Calculated properties

formula; space group; case; method; remark; result; experimental value
CoNi3Si8; Cmmm; +4.5% uniaxial strain along [010], other dimensions held; PET-MAD-S 1.6 (machine-learned potential); -; "strain-induced change in total energy 16.72 meV/atom; uniaxial stress σ (positive in tension) 8.589 GPa"; -
ordered Hf0.5Zr0.5NbO4; Cm, no. 8; -; RPBE; doubtful; N(E) within ~0.4 eV of EF 0.532 states/eV per atom; -
Cd3HgZn2Te6; Cm, no. 8; -; Stillinger-Weber (force field); without LO-TO splitting; highest optical phonon frequency at Γ 259 cm⁻¹; -
MoSSe; -; two-dimensional structure, biaxially strained in plane by +2%; GGA-PBEsol; doubtful; IP 5.5 eV; -
SnSi2; I-4m2; -; GGA-PBEsol; -; ΘD (elastic) 375.9 K; -
L12 Fe3Pd; Pm-3m; -; GGA-PBEsol; -; "cell length a 3.670 Å; density 9.201 g/cc; average nearest-neighbor distance ⟨dNN⟩ 2.595 Å"; a = 3.818 Å (diffraction)
zinc-blende ZnSe; F-43m; -; r²SCAN+D3(BJ); -; "transverse wave speed cT in a polycrystalline solid 2.396 km s⁻¹; ΘD (elastic) 283.5 K"; transverse speed of sound = 2.46 km/s, Debye temperature = 276 K (calorimetric, T→0 limit from published cryogenic heat capacities)
PbNiBO4; Ccc2, no. 37; -; PBE+U; -; magnetization M 0.3 μB/atom; -